Simulation summary

| compound | symmetry | case | method | remark | maximum zone-center phonon frequency (no LO-TO splitting) [cm⁻¹] | measured |
|---|---|---|---|---|---|---|
| SrThBr6 | R-3 | lattice fixed to that of SrThCl6 | r²SCAN | without LO-TO splitting | 201 | - |
| TiAgAl2 | P-6m2 | - | PET-OMAD-S (machine-learned potential) | without LO-TO splitting | 356 | - |
| LiO8 | Cm | P = 6 GPa | PET-OMAD-S (machine-learned potential) | without LO-TO splitting | 1523 | - |
| Ti2NbSb | Ama2 | - | GGA-PBEsol | without LO-TO splitting | 286 | - |
| Sc2HfIr2 | P-3m1 | - | PET-MAD-S 1.6 (machine-learned potential) | without LO-TO splitting | 250 | - |
| Al5NP4 | I-4 | - | r²SCAN | without LO-TO splitting | 590 | - |
| Ca3Te2Se | Immm | - | SevenNet-l3i5 (machine-learned potential) | without LO-TO splitting | 174 | - |
| PbSe2 | Pa-3 | +1.2% equibiaxial strain in (111) | SevenNet-0 (machine-learned potential) | without LO-TO splitting | 230 | - |
| Pt3Cd | Pm-3m | on the lattice of Pt3Ag | GGA-PBEsol | doubtful: differences from other cells or methods may come from unequal k-meshes, smearings or other settings; without LO-TO splitting | 211 | - |
| Hf2ZnN | R-3m | - | HSE | without LO-TO splitting | 543 | - |
| Ba2ReH7 | Cm | - | GGA-PBEsol | without LO-TO splitting | 2001 | - |
| Lu2ZrRh | P4/mmm | lattice fixed to that of Hf2ZrRh | PET-OMat-S (machine-learned potential) | without LO-TO splitting | 155 | - |
| Cr3C | Immm | - | GGA-PBEsol | without LO-TO splitting | 757 | - |
| InAl2NP2 | P3m1 | P = 8 GPa | r²SCAN | without LO-TO splitting | 744 | - |
| WNi4 | I4/mmm | lattice fixed to that of WRh4 | GGA-PBEsol | without LO-TO splitting | 156 | - |
| Ta4Pt | R-3m | - | PET-OMat-S (machine-learned potential) | without LO-TO splitting | 176 | - |
| NaTlCdSe2 | C2/m | on the lattice of NaTlCdTe2 | GGA-PBEsol | without LO-TO splitting | 156 | - |
| rock-salt TlBr | - | - | GGA-PBEsol | without LO-TO splitting | 59 | TlBr (Pm-3m): zone-centre TO phonon 43 cm⁻¹ (table mostly at 300 K) |
| KAlF2Cl2 | P4/mmm | - | PET-OMat-S (machine-learned potential) | without LO-TO splitting | 505 | - |
| LiScO2 | I-42d | - | r²SCAN | without LO-TO splitting | 661 | - |
| Cs2PbCl2At2 | I4/mmm | +1% uniaxial deformation along [110] | r²SCAN | without LO-TO splitting | 110 | - |
| V2In3 | C2/m | - | HSE | without LO-TO splitting | 335 | - |
| 1T-HfS2 | P-3m1 | +1.5% shear strain between [1-100] and [11-20] | rVV10 | without LO-TO splitting | 323 | unstrained HfS2 (P-3m1): highest zone-centre phonon 338 cm⁻¹ (Raman at room temperature) |
| Ag2HgGeSSe3 | Cm | - | GGA-PBEsol | without LO-TO splitting | 339 | - |
| TaTiMoRh | P4mm | - | PET-OMat-S (machine-learned potential) | without LO-TO splitting | 285 | - |
| 3R-NbS2 | - | +1% equibiaxial strain in (0001) | optB88-vdW | without LO-TO splitting | 373 | unstrained NbS2 (3-layer polytype, R3m): highest zone-centre phonon 450 cm⁻¹ (Raman spectroscopy) |
| W2ZnO4 | Fd-3m | - | HSE | without LO-TO splitting | 780 | - |
| RhCuAl2 | P4/mmm | - | HSE | without LO-TO splitting | 326 | - |
| AuTaO3 | R-3c | - | HSE | without LO-TO splitting | 902 | - |
| Ta3NbV2C6 | P3m1 | - | PET-OMAD-S (machine-learned potential) | without LO-TO splitting | 697 | - |
| Ni4Sn5Ge3 | P-43m | +1.6% uniaxial deformation along [001] | PET-OMat-S (machine-learned potential) | without LO-TO splitting | 202 | - |
| MgSe | Pmmn | - | r²SCAN | without LO-TO splitting | 340 | - |